Simulation summary

| compound | symmetry | theory | remark | total magnetic moment per atom [μB per atom] | measured |
|---|---|---|---|---|---|
| Mg16Si7PoO32 | P-43m | r2SCAN0 | - | 0.00 | - |
| chalcopyrite cadmium silicon diarsenide | - | HSE | - | 0.00 | - |
| Pb2CdS3 | P21/m | r2SCAN+rVV10 | - | 0.00 | - |
| Ni6ZnGa3 | P21/m | r²SCAN | - | 0.00 | - |
| HfZr2TiSi6Se2 | Pmma | r²SCAN | - | 0.00 | - |
| Mn2CoGe | P4/nmm | r²SCAN | the magnetic order is undecided | 0.47 | Mn2CoGe (F-43m): saturation moment per atom = 0.7475 μB (polycrystal, 5 K, SQUID) |
| ZrNb3N5 | Cm | r²SCAN | - | 0.00 | - |
| Ba2Sc12Pd10CuSb12S2 | P-4m2 | r²SCAN | - | 0.00 | - |
| K2Ra2BaO4 | Cm | r²SCAN | - | 0.00 | - |
| Na2BeSiSe4 | Pc | r²SCAN | - | 0.00 | - |
| Ga3AlO6 | P21/m | r²SCAN | - | 0.00 | - |
| Na3Pd12Ag | Im-3m | r²SCAN | the magnetic order is undecided | 0.10 | - |
| ZrO2 (zirconium(IV) oxide) | P42/nmc | PBE0 | - | 0.00 | - |
| Hf11Nb5N16 | Cm | r²SCAN | - | 0.00 | - |
| NaNiSn | Pnma | OFR2 | - | 0.00 | - |
| Sm(HSeO3)(SeO3)·2H2O | P212121 | r2SCAN+rVV10 | 4f moments left out | 0.00 | - |
| Sr2CaWO6 | P21/c | PBE0 | - | 0.00 | - |
| ScHfN2 | R-3m | r²SCAN | - | 0.00 | - |
| ThMg2Ni9 | R-3m | r²SCAN | - | 0.21 | - |
| TiWO4 | P2/c | r2SCAN+U | - | 0.00 | - |
| Ta2Co2GeSi | P21/m | r²SCAN | - | 0.00 | - |
| Zn30OTe23S6 | P1 | HSEsol | - | 0.00 | - |
| Sn3WO6 | C2/c | GGA-PBEsol | - | 0.00 | - |
| BaSc4Te6 | P2/m | r²SCAN | - | 0.00 | - |
| Cu3HfS4 | Amm2 | r²SCAN | - | 0.00 | - |
| NpZrN2 | R-3m | r²SCAN | - | 0.00 | - |
| Hf4Sb2Te3S8 | P3 | r2SCAN+rVV10 | - | 0.00 | - |
| ordered Ge0.5Si0.5O2 | C2 | r²SCAN | - | 0.00 | - |
| Mg3WO6 | R-3 | HSE | - | 0.00 | - |
| Ba2(SO4)2·H2O | P21/m | r²SCAN | - | 0.00 | - |
| SbI3Br2Cl6 | P-1 | rev-vdW-DF2 | - | 0.00 | - |
| Ti2O2N | P-3m1 | r²SCAN | the magnetic order is undecided | 0.13 | - |